According to OFR2, Bi2GeN (space group P63/mmc) has an E_f of 0.60 eV per atom. According to DD-r2SCANH, C6H4Br2O2S (space group Pc) (+2% biaxial strain in the (001) plane) has a theoretical min. direct gap of 5.796 eV. According to LDA, NbNiSi3 (space group Cmmm) has a DOS within ~0.2 eV of EF of 0.494 states/eV per atom. According to OFR2, Sc5SiTe4 (space group I4/m) has a DOS within ~0.2 eV of EF of 0.616 states/eV per atom. According to GGA-PBEsol, Ti2Cu7 (space group Fmmm) has a wavenumber of the lowest-lying optical phonon at the Brillouin zone centre (negative if imaginary) of 75.57 cm⁻¹. At the GGA-PBEsol level, CaSn2S3 (space group P-3m1) (pressure: 3 GPa) shows a median optical transition energy of 3.141 eV. At the GGA-PBEsol level, TiCo3Pd5 (space group Imm2) shows an E_f of -0.17 eV per atom. At the N12 level, beta-WB (biaxial ε∥ = +1.2%, (001) plane) shows a theoretical bandgap of 0.00 eV. As measured, unstrained WB (Cmcm) has a band gap of 0 eV (a metal, no gap). At the HLE16 level, ScNbO4 (space group Cmmm) (+1.6% uniaxial strain along [100], other dimensions held) shows an orientationally averaged effective hole mass (harmonic average) of 2.833 mₑ. At the r²SCAN level, In5Ga3N4As4 (space group R3m) shows an E_f of -0.08 eV per atom. According to v2-sregTM, CoN (space group F-43m) (biaxial ε∥ = +1%, (110) plane) has a DOS within ~0.2 eV of EF of 0.749 states/eV per atom and an average Fermi velocity of 4.771 10⁵ m/s. According to evGW0@r2SCAN, SrGa2As2 (space group P63/mmc) has a theoretical min. direct gap of 0.496 eV. According to HSE, LiTiRhPb (space group F-43m) has an atomic volume of 15.8 Å³/atom. According to r2SCAN+D3(BJ), Sc6S2Se2Te5 (space group C2/m) (at 1 GPa) has an atomic volume of 26.3 Å³/atom. At the PET-OMat-S (machine-learned potential) level, TiNb2Cu (space group P4mm) shows a B0 of 139 GPa. According to GGA-PBEsol, VFe3 (space group Pm-3n) (remark: doubtful) has a B0 of 207 GPa.